DFT results

Q: What does DFT-r2SCAN give for the FeB-type YPt(001) surface (thickness t = 11.0 Å) (remark: doubtful: it includes the strain energy of another functional's geometry)?
A: The E$_{surf}$ is 1.49 J/m^2.

Task: estimate the HSE06@PBE result for the (10-10) surface of InGaS3 (R32) (5.5 Å film).
Answer: computed E$_{g}$^dir 3.025 eV
As measured, bulk InGaS3 (P61) has a band gap of 2.73 eV (imaging spectroscopic ellipsometry).

Q: What does PET-MAD-S 1.6 (machine-learned potential) give for a neutral vacancy on the Sn sublattice (VSn) in SnGeSe$_{4}$ (I-4) (+0.8% biaxial (001) strain, 30-atom supercell, elemental reference states)?
A: The energy of formation is 3.31 eV.

Q: What does DFT-r2SCAN give for Sr2CaMgF8 (I4/mmm)?
A: The static k value is 12.3.

Q: What does PET-OMat-S (machine-learned potential) give for Rh2Co2NiPtAl6 (Imm2)?
A: The bulk modulus is 173 GPa.

Task: estimate the PBE+D3(BJ) result for a neutral Mo-on-Re antisite defect (MoRe) in MoReS$_{3}$Se (P3m1) (24-atom cell, μ$_{i}$ = μ$_{i}$(pure element)) (remark: doubtful: the reference from which the result counts may be unsound).
Answer: energy of formation -2.12 eV

Q: What does DFT (LDA) give for a (101)-oriented slab of CuO (copper oxide) (≈8-Å-thick layer)?
A: The WF is 5.79 eV.

Task: estimate the DFT-PBE result for the B27 TiSi(010) surface (thickness t = 5.5 Å).
Answer: WF 4.12 eV